First-principles data

Crystal	Space group	System	Theory	Remark	Result	experimental value
ZnGeTe2	R-3m	-	PBEsol	-	computed bandgap 0.00 eV	-
VSTe	P-3m1	-	LDA	doubtful	Voigt–Reuss–Hill shear modulus 26.46 GPa; Young's modulus E in the Hill approximation 68.19 GPa; C11 155.4 GPa; C12 41.91 GPa; C13 25.81 GPa; C33 54.21 GPa	-
GaNi2Al	Fm-3m	-	PBEsol	-	lattice parameter a 5.731 angstrom; ρ 7.555 g/cc; average distance from each atom to its closest neighbor 2.482 angstrom	-
TiTaC2	Pmmn	+4.5% shear strain between [001] and [100]	PET-MAD-S 1.6 (machine-learned potential)	-	strain energy 15.62 meV atom⁻¹; shear stress component 10.62 GPa	-
AgCu₂AuSn₂	I4mm	+2% biaxial strain in the (100) plane	PBE	-	atomic volume 19.2 Å3/atom	-
TaV₃N₄	R-3m	at 1.5 GPa	r2SCAN	-	atomic volume 9.1 Å3/atom	-
WMo₂S₄Se₂	Cm	+1.5% uniaxial strain along [010]	PBE+D3(BJ)	-	hole conductivity effective mass (directional harmonic mean) 0.704 m₀; strain energy 2.401 meV atom⁻¹; σ (uniaxial, tension positive) 2.896 GPa	-
WMo3N4	P-3m1	-	PET-OMat-S (machine-learned potential)	-	Voigt–Reuss–Hill shear modulus 209.0 GPa; Young's modulus E in the Hill approximation 524.7 GPa; relative energy vs. P-6m2 ordering -46.19 meV atom⁻¹	-
cubic Laves phase TiCo₂	-	+1.5% uniaxial strain along [001]	PBEsol	-	computed bandgap 0.00 eV	-
MgO	-	+0.75% uniaxial strain along [110]	PW91	-	me* 0.34 m₀	-
In₂GaAl₂N₅	R3m	-	PET-OMat-S (machine-learned potential)	without LO-TO splitting	top zone-centre optical mode 776 cm-1	-
L12 FeNi₃	Pm-3m	-2% biaxial strain in the (001) plane	PBEsol	-	near-Fermi-level density of states (DOS, window half-width ≈ 0.2 eV) 0.757 states/eV per atom; spin polarization P close to the Fermi level -59.37 %; maximum local spin moment 2.808 Bohr magnetons; strain energy 8.660 meV atom⁻¹; mean biaxial stress (tension positive) -6.746 GPa	unstrained FeNi3 (Pm-3m): ordered moment 2.97 μB (for Fe, neutron diffraction)
SrGeCO	P3m1	-	r2SCAN	-	ρ 4.083 g/cc; average distance from each atom to its closest neighbor 2.099 angstrom; lattice parameter a 3.878 angstrom; c-axis length 5.879 angstrom; average distance from the Sr site to its 4 nearest neighbors 2.477 angstrom	-
ordered Ge₀.₂Si₀.₈	R3m	-	PBEsol	-	atomic volume 20.5 Å3/atom	-
Fe₃NiB₄	Pm	+2.4% biaxial strain in the (010) plane	PBE	-	computed bandgap 0.00 eV	-
Ge9C	Cm	+1.5% biaxial strain in the (010) plane	PBEsol	-	near-Fermi-level density of states (DOS, window half-width ≈ 0.2 eV) 0.066 states/eV per atom; strain energy 4.921 meV atom⁻¹; mean biaxial stress (tension positive) 2.609 GPa	-